TiIn (Pmma, #51) by HSE06 (remark: doubtful: it includes the strain energy of another functional's geometry) => formation energy -0.13 eV atom⁻¹
MgMnVP2O8F2 (P-1, #2), neutral native vanadium interstitial, vs. pure elements, 30 atoms/cell by PBEsol => formation enthalpy -0.62 eV
Sr4Ga2SiGeN2 (Pm, #6) by PET-OMat-S (machine-learned potential) => arithmetic mean of the Voigt and Reuss shear moduli 32.39 GPa, Hill Young's modulus E_H 79.53 GPa, highest Γ-point phonon frequency of the simulation cell 591.4 1/cm, Sr2GaGeN–Sr2GaSiN mixing energy (P21/m endmembers as reference) 0.488 meV/atom, Poisson's ratio (Hill) 0.228, polycrystalline P-wave velocity 4.602 km/s
InGa4AlSb6 (P2, #3), P(Sb) center (next to 1 Al, 2 Ga and 1 In), 1 in every 24 substituted by DD-RSH-CAM => theoretical largest energy gap near the Fermi level 0.703 eV, theoretical occupied-unoccupied gap 0.703 eV
zinc(II) bromide, atomically thin sheet by HISS => theoretical largest energy gap near the Fermi level 5.441 eV, theoretical occupied-unoccupied gap 5.441 eV
CuInSn2 (P4/mmm, #123), Ga(In) center, with 12.5% gallium by HISS (remark: doubtful: the k-mesh, or the interpolation on it, may be too coarse) => density of states N(E) averaged over approximately E_F ± 0.4 eV 0.309 states/eV per atom
Au8CuSn2 (Immm, #71), Cu(Au) (q = 0) center (12-fold site), 33 atoms per supercell by PBEsol => density of states N(E) averaged over approximately E_F ± 0.4 eV 0.311 states/eV per atom
HfMoAs (P-62m, #189), (10-10) slab, 6.1 Å thick film by r2SCAN+SOC (remark: doubtful: it includes the strain energy of another functional's geometry) => surface energy σ 2.10 J/m²
HfPt4Se9Te (P3m1), neutral Pt vacancy (site 2 of 4), 45-atom cell, from the pure elements by HSE06+D3(BJ) (remark: doubtful: it includes the strain energy of another functional's geometry) => formation enthalpy 4.24 eV
Cd3ZnSe3Te (Pmm2, #25), Vac(Cd) (q = 0) center (site 3 of 3), vs. pure elements, 32 atoms/cell by LDA (remark: doubtful: it includes the strain energy of another functional's geometry) => formation enthalpy 3.30 eV
Sr2Au4Ga3Al (P-4m2, #115), Ga(i) (q = 0) center, 30 atoms per supercell by r2SCAN => density of states N(E) averaged over approximately E_F ± 0.4 eV 0.379 states/eV per atom
mercury(II) sulfide (Pnma, #62) by LDA => harmonic average of the effective mass of holes over crystal directions 0.734 m₀
Zn2Ga2Al3 (P-1, #2), Vac(Al) (q = 0) center (next to 6 Al, 2 Ga and 4 Zn), 28 atoms per supercell by PBEsol => density of states N(E) averaged over approximately E_F ± 0.4 eV 0.371 states/eV per atom
monoclinic barium carbonate (P21/m, #11), Vac(C) (q = 0) center, 40 atoms per supercell by r2SCAN => theoretical largest energy gap near the Fermi level 3.343 eV, theoretical occupied-unoccupied gap 3.343 eV
LaCu4Ga (F-43m, #216), Zn(Cu) center, 1 in every 16 substituted by r2SCAN+rVV10 => substitutional energy 0.23 eV
aluminium diboride (P6/mmm, #191), Cu(Al) center, 1 in every 8 substituted by HSE06 (remark: doubtful: it includes the strain energy of another functional's geometry) => substitutional energy 0.46 eV
Pd8Al (I4/mmm, #139), (001) slab, 5.8 Å thick film by PBEsol => electron work function 5.08 eV
Zr2Ge (I4/mcm, #140), (101) slab, 4.2 Å thick film by PBEsol => density of states N(E) averaged over approximately E_F ± 0.2 eV 1.172 states/eV per atom
1T-platinum(IV) selenide (P-3m1, #164), atomically thin sheet, 4 ML by LDA => theoretical band gap 0.00 eV [expt.: PtSe2 (layered 1T, P-3m1): band gap 0.6 eV (few layers, 2 layers, scanning tunneling spectroscopy)]
Sc4CNO2 (I4/mmm, #139), (100) slab, 11.2 Å thick film by HISS => theoretical band gap 0.00 eV
Y3AlInN5 (Imm2, #44) by HSE06 => theoretical band gap 1.99 eV
VRu3 (P63/mmc, #194), (0001) slab, 4.2 Å thick film by PET-OMat-S (machine-learned potential) => surface energy σ 2.12 J/m²
Zr2FeAl3 (R-3m) by r2SCAN => a-axis lattice constant 5.278 angstrom, c 12.68 angstrom
YScPt2 (Fm-3m, #225), Hf(Sc) center, 1 in every 8 substituted by SCAN+rVV10 => density of states N(E) averaged over approximately E_F ± 0.4 eV 0.523 states/eV per atom